First-principles data

## tetragonal BaCa2PAs (P4mm, tetragonal)
HSE06@PBE results
calculated band gap Eg: 2.25 eV

## rock-salt VC (Fm-3m), +0.8% biaxial strain in the (001) plane
DFT-PBE results
DOS within ~0.2 eV of EF: 0.585 states/eV per atom
average band velocity magnitude at EF: 4.528 10⁵ m/s
strain energy: 2.622 meV per atom
mean in-plane stress σ∥ (positive = tensile): 5.450 GPa

## trigonal Ga4TeSeS2 (P3m1, trigonal)
rVV10 results
remark: without LO-TO splitting
ω_max(Γ): 303 cm^-1

## orthorhombic HgInGaTe4 (Aem2, orthorhombic)
PBE0@PBE results
calculated band gap Eg: 1.62 eV

## cubic Co2SiO4 (Fd-3m, cubic)
DFT-PBE results
lattice parameter along the a axis: 8.157 Å
density: 5.138 g/cc
average nearest-neighbour interatomic distance: 1.788 Å
shortest Si nearest-neighbour distance: 1.663 Å
maximum distance from Si to its first-shell neighbors: 1.663 Å
experiment: a = 8.14 Å (γ (spinel), single crystal, X-ray diffraction), density 5.17 g/cm³ (spinel)

## SnCSi6 (P-42m), +0.75% uniaxial strain along [001]
DFT-PBE results
average transverse strain: -0.207 %

## wurtzite GaN, -1% uniaxial strain along [1-100]
GFN1-xTB (tight binding) results
average volume per atom: 12.9 A^3/atom
experiment: unstrained GaN (P63mc): volume 11.52 Å³/atom (diffraction)

## hexagonal PbGe (P63mc, hexagonal)
SevenNet-l3i5 (machine-learned potential) results
C44: 4.37 GPa
ν_VRH: 0.441
aggregate compressional wave velocity VP: 2.366 km s⁻¹
transverse wave speed cT in a polycrystalline solid: 0.770 km s⁻¹
θD from elastic constants: 81.08 K

## rhombohedral Ga7Te10 (R32, rhombohedral), at 6 GPa
DFT-r2SCAN results
conduction-band effective mass: 0.33 m_e

## H4NF-I
vdW-DF-cx results
average volume per atom: 10.0 A^3/atom
experiment: volume 10.17 Å³/atom (diffraction)

## monoclinic TiTa2NbC4 (P2/m, monoclinic), +0.75% biaxial strain in the (001) plane
DFT-r2SCAN results
average volume per atom: 11.1 A^3/atom

## monoclinic HfTi2VO8 (Pm, monoclinic), +2.4% uniaxial strain along [100]
DFT-PBEsol results
maximum local spin moment: 0.734 μ_B
strain energy: 2.717 meV per atom
uniaxial stress (tension positive): 3.456 GPa

## WAsBr, atomically thin sheet, +1% biaxial strain in its plane
PET-OMat-S (machine-learned potential) results
strain energy: 1.666 meV per atom
average in-plane stress σ2D (+ tensile, − compressive): 0.782 N/m

## yavapaiite-type BaGeP2O8 (C2/m, monoclinic), -3% uniaxial strain along [100], other dimensions held
DFT-PBEsol results
remark: doubtful
orientationally averaged effective hole mass (harmonic average): 2.198 m_e

## layered hexagonal AlN (P63/mmc)
DFT-PBEsol results
remark: doubtful
lowest optical phonon frequency at Γ (imaginary shown as negative): 254.4 cm^-1

## tetragonal La2FeAlO6 (P4/mmm, tetragonal)
MACE-MPA-0 (machine-learned potential) results
VRH shear modulus G: 103.1 GPa
Young's modulus (Voigt–Reuss–Hill average): 259.4 GPa
C11: 307.0 GPa
C12: 111.7 GPa
C13: 116.7 GPa
C33: 300.2 GPa